How well do first-principles methods describe C6H14Cl4CoN2 (P21/c)?

Volume: calculated: r2SCAN+rVV10 10.35 Å³/atom; SevenNet-0+D3(BJ) (machine-learned potential) 10.52 Å³/atom; r2SCAN+D3(BJ) 10.44 Å³/atom; rVV10 10.48 Å³/atom; HSE06+D3 10.77 Å³/atom | experiment: 10.79 Å³/atom (120 K, diffraction)